DFT results

Q: What does SCAN give for CoNiGeSi [Pmc21]?
A: The DOS within ~0.2 eV of EF is 0.322 states/eV per atom.

Q: What does r²SCAN give for the Co-Ir compound Co3Ir [Pmm2]?
A: The DOS within ~0.2 eV of EF is 0.844 states/eV per atom, the average Fermi velocity is 3.418 10⁵ m/s, the spin polarisation in the vicinity of the Fermi level is -38.20 % and the highest spin moment of any atom is 1.935 μB.

Task: estimate the LDA result for In2CuGeO6 [P-6m2] (remark: doubtful).
Answer: DOS within ~0.2 eV of EF 0.140 states/eV per atom and spin polarisation in the vicinity of the Fermi level 24.11 %

Task: estimate the LDA result for platinum antimonide (Pt2Sb3) [P63/mmc] (remark: doubtful).
Answer: DOS within ~0.2 eV of EF 0.583 states/eV per atom

Q: What does rev-vdW-DF2 give for TaNbTe4 [P-6m2] (+1% biaxial strain in the (0001) plane)?
A: The DOS within ~0.2 eV of EF is 0.989 states/eV per atom, the E_strained − E_unstrained is 2.012 meV/atom and the mean in-plane stress (negative in compression) is 1.161 GPa.

Q: What does GGA-PBE give for TaNb3N4 [P-6m2]?
A: The DOS within ~0.2 eV of EF is 0.094 states/eV per atom.

Q: What does GGA-PBE give for the Ag-In-Sn compound Ag2In2Sn [Cm] (remark: doubtful: the k-mesh, or the interpolation on it, may be too coarse)?
A: The DOS within ~0.2 eV of EF is 0.403 states/eV per atom.

Q: What does GGA-PBEsol give for BiFeSrPbO6 [F-43m] (pressurized to 6 GPa) (remark: not the ground state)?
A: The DOS within ~0.2 eV of EF is 0.301 states/eV per atom, the spin polarisation in the vicinity of the Fermi level is -81.64 % and the highest spin moment of any atom is 2.342 μB.

Task: estimate the GGA-PBEsol result for the In-Cu compound In2Cu [Fm-3m].
Answer: DOS within ~0.2 eV of EF 0.337 states/eV per atom, average Fermi velocity 12.74 10⁵ m/s, Voigt–Reuss–Hill shear modulus 32.03 GPa, VRH-averaged elastic modulus E 83.50 GPa, single-crystal elastic constant C11 112.0 GPa and single-crystal elastic constant C12 50.23 GPa

Task: estimate the LDA result for kappa-Fe3AlC [Pm-3m].
Answer: DOS within ~0.2 eV of EF 0.892 states/eV per atom, spin polarisation in the vicinity of the Fermi level -63.87 % and highest spin moment of any atom 1.124 μB

Task: estimate the LDA result for the Ag-Sn compound AgSn [Pmmn].
Answer: DOS within ~0.2 eV of EF 0.399 states/eV per atom and average Fermi velocity 9.149 10⁵ m/s

Task: estimate the GGA-PBE result for titanium vanadium oxide (TiVO4) [Cmmm] (+0.8% equibiaxial strain in (100)).
Answer: DOS within ~0.2 eV of EF 0.479 states/eV per atom, spin polarisation in the vicinity of the Fermi level 99.45 % and highest spin moment of any atom 0.832 μB

Task: estimate the GGA-PBEsol result for MoPtSe3Te [P3m1].
Answer: DOS within ~0.2 eV of EF 0.551 states/eV per atom

Q: What does GGA-PBEsol give for MoCoIr [Imma]?
A: The DOS within ~0.2 eV of EF is 1.315 states/eV per atom, the spin polarisation in the vicinity of the Fermi level is -32.52 % and the highest spin moment of any atom is 0.915 μB.

Q: What does GGA-PBEsol give for MnSnO3 [R3c] (+1% biaxial strain in the (0001) plane) (remark: doubtful)?
A: The DOS within ~0.2 eV of EF is 0.086 states/eV per atom.

Task: estimate the GGA-PBEsol result for the Ag-Cu-Co-Sn compound Ag3Cu2CoSn2 [R3m].
Answer: DOS within ~0.2 eV of EF 0.580 states/eV per atom, spin polarisation in the vicinity of the Fermi level -50.21 % and highest spin moment of any atom 1.311 μB

Task: estimate the r²SCAN result for Zr5C3Si2 [R-3m] (pressurized to 3 GPa) (remark: doubtful: the average over energy may be far from the value at the Fermi level itself, and can even change the other way).
Answer: DOS within ~0.2 eV of EF 0.303 states/eV per atom

Task: estimate the GGA-PBE result for NiPdGeSi [Pmn21] (+4.5% equibiaxial strain in (001)).
Answer: DOS within ~0.2 eV of EF 0.296 states/eV per atom, E_strained − E_unstrained 32.69 meV/atom and mean in-plane stress (negative in compression) 6.963 GPa

Task: estimate the GGA-PBEsol result for bcc Sc.
Answer: DOS within ~0.2 eV of EF 2.513 states/eV per atom, average Fermi velocity 2.327 10⁵ m/s, single-crystal elastic constant C11 53.67 GPa, single-crystal elastic constant C12 57.01 GPa and single-crystal elastic constant C44 32.87 GPa

Q: What does LDA give for PdPtTe2S2 [Pm]?
A: The DOS within ~0.2 eV of EF is 0.203 states/eV per atom.

Task: estimate the GGA-PBEsol result for strontium tin iron oxide (Sr2SnFeO6) [Fm-3m].
Answer: DOS within ~0.2 eV of EF 0.447 states/eV per atom, spin polarisation in the vicinity of the Fermi level -61.05 % and highest spin moment of any atom 2.805 μB

Task: estimate the revTPSS result for iron boride (FeB) [I41/amd] (lattice fixed to that of MoB).
Answer: DOS within ~0.2 eV of EF 0.576 states/eV per atom, spin polarisation in the vicinity of the Fermi level -41.48 % and highest spin moment of any atom 2.377 μB
Experiment gives unstrained FeB (Pnma) an ordered moment of 1.1 μB (for Fe, 4 K, magnetisation).

Task: estimate the GGA-PBEsol result for the Ag-Ga-Sn compound Ag6GaSn [Pmm2] (+1.5% equibiaxial strain in (001)).
Answer: DOS within ~0.2 eV of EF 0.278 states/eV per atom and mean in-plane stress (negative in compression) 1.968 GPa

Task: estimate the GGA-PBEsol result for δ-NbN.
Answer: DOS within ~0.2 eV of EF 0.478 states/eV per atom

Task: estimate the GGA-PBEsol result for NbMo [Pm-3m].
Answer: DOS within ~0.2 eV of EF 0.561 states/eV per atom and average Fermi velocity 8.682 10⁵ m/s

Q: What does revTPSS give for ZrSSe [P-6m2] (remark: doubtful)?
A: The DOS within ~0.2 eV of EF is 0.229 states/eV per atom.

Task: estimate the MS2 result for the Y-Ag compound YAg2 [I4/mmm].
Answer: DOS within ~0.2 eV of EF 0.404 states/eV per atom and average Fermi velocity 5.740 10⁵ m/s

Q: What does r2SCAN+rVV10 give for cadmium gallium tin oxide (CdGa2SnO6) [P-6m2]?
A: The DOS within ~0.2 eV of EF is 0.094 states/eV per atom.

Q: What does AM05 give for zinc blende FeN?
A: The DOS within ~0.2 eV of EF is 0.678 states/eV per atom and the average Fermi velocity is 3.580 10⁵ m/s.

Q: What does LDA give for magnesium gold bismuth antimonide (Mg4AuBi2Sb3) [Pm] (ε_[100] = +2.4%, uniaxial)?
A: The DOS within ~0.2 eV of EF is 0.095 states/eV per atom.

Task: estimate the r²SCAN result for LaYNi2Se6 [P4/mmm].
Answer: DOS within ~0.2 eV of EF 0.553 states/eV per atom

Q: What does GFN1-xTB (tight binding) give for Si2CGe [Pmm2] ([100]–[001] shear strain: +4.5%)?
A: The DOS within ~0.2 eV of EF is 0.103 states/eV per atom, the E_strained − E_unstrained is 6.937 meV/atom and the τ_shear is 2.955 GPa.